First-principles data

V5Ru2Fe in I4/mmm, -1% uniaxial strain along [001] by DFT (r2SCAN) → atomic volume 13 Å³/atom
PdCuAsSeS in Cmc21, No. 36 by DFT (PBEsol) → atomic volume 18 Å³/atom
HgBi2O4 in C2/m, No. 12 by r2SCAN+rVV10 (remark: doubtful: it relaxed to a cell whose proportions differ from the given one's by over 8%) → atomic volume 18 Å³/atom
TaIr3Al2 in P4/mmm, No. 123, at p = 20 GPa by DFT (r2SCAN) → atomic volume 13 Å³/atom
In2Al3AsP4 in R3m, No. 160, (0001) in-plane biaxial strain of -0.8% by DFT (PBEsol) → atomic volume 23 Å³/atom
GaAl3B2N6 in P3m1, No. 156, at p = 5 GPa by PET-OMat-S (machine-learned potential) → atomic volume 9 Å³/atom
BiTeSe3 in P21/m, at 6 GPa by OFR2 → atomic volume 25 Å³/atom
C6H16ClIN2Zn in C2/c, No. 15, at p = 2 GPa by r2SCAN+D4 → atomic volume 9 Å³/atom [observed: C6H16ClIN2Zn (C2/c) at ambient pressure: volume = 10.90 Å³/atom (100 K, diffraction)]